HSE06 hybrid DFT predicts that Ir5Al7 [P3m1] (on the lattice of Ir5Co7) has a density of states within about 0.4 eV of the Fermi energy of 0.323 states/eV per atom.
PET-OMAD-S (machine-learned potential) gives Li2CdGeSe2Te2 [Fmm2] a compression modulus of 32 GPa.
r2SCAN meta-GGA gives Ir₄NiCu [P3m1] a density of states within about 0.2 eV of the Fermi energy of 1.290 states/eV per atom.
DFT-LDA gives InTlF₆ [R-3] (remark: doubtful: it includes the strain energy of another functional's geometry) a formation energy per atom of -2.31 eV atom⁻¹.
DFT (PBEsol) gives V5Ge [Cmmm] (+0.75% biaxial strain in the (100) plane) a calculated band gap E_g of 0.00 eV.
optB88-vdW gives LaIrAs [I4₁md] (uniaxial [100] strain of -4.5%, laterally clamped) (remark: doubtful: the average over energy may be far from the value at the Fermi level itself, and can even change the other way) a density of states within about 0.2 eV of the Fermi energy of 0.554 states/eV per atom.
rev-vdW-DF2 gives ZrSeTe [P6₃mc] an optical reflectance for 589 nm light of 28.97 %, a 589 nm refractive index of 2.271, an imaginary refractive index (589 nm) of 1.446, a 193 nm refractive index of 1.757 and an imaginary refractive index (193 nm) of 1.703.
When C10H8 (P21/c) at ambient pressure is measured, the band gap is 5.0 eV (lower end of the quoted range of measured gaps). HSE06+D3(BJ) predicts that naphthalene (C₁₀H₈) (0.5 GPa) has a calculated band gap E_g of 3.87 eV.
rVV10 gives C10H10O4S2 [P-1] (at 4 GPa) a directionally averaged hole effective mass (harmonic mean) of 1.191 mₑ.
HSE06 hybrid DFT predicts that Nb₃W₆Ta₂Mo [Immm] (4.5 GPa) has a density of states within about 0.4 eV of the Fermi energy of 0.489 states/eV per atom.
HSE06 hybrid DFT predicts that MnPt₂Al [Cmmm] (remark: not the ground state) has a longitudinal wave speed c_L in a polycrystal of 4.720 km s⁻¹, a shear sound speed (polycrystalline) of 2.538 km s⁻¹ and a Debye temperature from elastic constants of 344.0 K.
r2SCAN meta-GGA gives Ba₂LaNbO₆ [C2/m] (remark: doubtful) a directionally averaged hole effective mass (harmonic mean) of 1.638 mₑ.
r2SCAN+rVV10 gives a freestanding sheet of HfSSe (with the lattice vectors of TaSSe) a calculated E_g (direct) of 1.089 eV.
PET-OMat-S (machine-learned potential) gives SrFeCr2O8 [P-3m1] a compression modulus of 59 GPa.
MS1 gives HfZr₂VS₈ [C222] a formation energy per atom of -1.29 eV atom⁻¹.
DFT (PBEsol) predicts that Zr₂Ti₂C₃ [C2/m] (+4.5% [001]/[010] shear strain) has a calculated band gap E_g of 0.00 eV.
DFT (PBEsol) predicts that LuV₄Cu₃O₁₂ [Im-3] (remark: doubtful) has a longitudinal wave speed c_L in a polycrystal of 7.743 km s⁻¹, a shear sound speed (polycrystalline) of 4.168 km s⁻¹ and a Debye temperature from elastic constants of 655.3 K.
DFT (PBEsol) predicts that NaLi₂CrO₄ [I-42m] (2.5 GPa) has a volume of 10.6 Å³ per atom.
DFT (PBEsol) gives GaVO4 [P1] a formation energy per atom of -2.15 eV atom⁻¹.
r2SCAN meta-GGA predicts that Ba₂CaTaS₆ [C2/m] has a mean first-shell distance at the S site of 2.431 Å.
DFT (PBEsol) gives bismuth dioxide [C2/c] ((100) biaxial strain, ε = -1.5%) a conduction-band effective mass of 0.58 mₑ.
HISS predicts that VRh₈ [I4/mmm] (3 GPa) (remark: doubtful: the average over energy may be far from the value at the Fermi level itself, and can even change the other way) has a density of states within about 0.2 eV of the Fermi energy of 0.621 states/eV per atom.
DFT (PBEsol) gives Ba₃Te₂O₉ [R-3m] (remark: without LO-TO splitting) an ω_max(Γ) of 741 cm-1.
r2SCAN meta-GGA gives CoNi₃PtGe [P3m1] a net magnetization of 0.48 μB/atom.
DFT (PBEsol) gives Ga₃B₂N₄Sb [Cm] a volume of 13.7 Å³ per atom.
evGW0@r2SCAN predicts that InGa₆As₇ [R3m] ((0001) biaxial strain, ε = -2.4%) has a calculated E_g (direct) of 1.196 eV.
MACE-MPA-0 (machine-learned potential) predicts that MgCu₂TiS₄ [I-4] has a formation energy per atom of -0.90 eV atom⁻¹.
rSCAN gives SRO [P2₁/m] a formation energy per atom of -1.98 eV atom⁻¹.
PET-OMat-S (machine-learned potential) gives Cd₂HgS₂Te [Cm] (3 GPa) a volume of 27.8 Å³ per atom.
When BaWO4 (I41/a) is measured, the density is 6.4 g/cm³ (tetragonal) and a = 5.64, c = 12.7 Å (tetragonal). r2SCAN meta-GGA predicts that scheelite-type BaWO4 [I41/a] (started as C2/c) (remark: doubtful: a label or description may not fit the structure that was computed) has a density of 6.322 g/cm3, an avg. NN distance r_NN of 1.952 Å, an a of 5.653 Å, a unit cell dimension c of 12.66 Å and a shortest distance between tungsten and a neighbouring atom of 1.794 Å.
DFT (PBEsol) predicts that ordered CeSeBr₀.₅Cl₀.₅ [P-4m2] (+2% uniaxial deformation along [001]) has a strain averaged over the two transverse directions of -0.465 %.
DFT (PBEsol) predicts that Mn₂Cu₉Sb [P4/mmm] has a density of states within about 0.4 eV of the Fermi energy of 0.519 states/eV per atom, a degree of spin polarisation around E_F of -43.79 % and a largest on-site spin moment of 3.580 μB.